With DFT-PBEsol, we obtain for Ti₂SrEuO₆ in I4̄2m (+1% biaxial strain in the (100) plane) (remark: doubtful) a DOS near E_F (about ±0.2 eV) of 0.594 states/eV per atom and an electron spin polarization in an energy window around E_F of 68.43 %.

Calculations on rock-salt CsCl in Fm3̄m with DFT (LDA) yield a theoretical direct band gap of 4.993 eV. Measurements on CsCl (Pm-3m) find a band gap of 8.3 eV.

Calculations on WMo3S8 in Pmm2 (+2% biaxial strain in the (010) plane) with r2SCAN+D3(BJ) yield a theoretical direct band gap of 1.295 eV.

Calculations on Sr₂CP₂Cl₂ in C2/m with DFT-PBE yield a cell volume per atom of 27.6 Å3/atom.

With DFT-PBEsol, we obtain for Cu₂NiCo in P3m1 (-1.6% biaxial strain in the (0001) plane) a magnetic moment per atom of 0.45 μB per atom.

Calculations on ordered GeS₀.₅Te₀.₅ in Cm (at 8 GPa) with PET-MAD-S 1.6 (machine-learned potential) yield a cell volume per atom of 20.9 Å3/atom.

Calculations on AlScGa₄In₂S₁₂ in P1 with DFT-r2SCAN yield a cell volume per atom of 20.8 Å3/atom.

Calculations on AlIn₂P₂As in P3m1 with PBE+D4 yield a directional harmonic mean hole mass ⟨1/m_h*⟩⁻¹ of 0.167 m₀, a G_H of 33.96 GPa, an E_Hill of 87.26 GPa, a single-crystal elastic constant C11 of 120.1 GPa and a single-crystal elastic constant C12 of 45.15 GPa.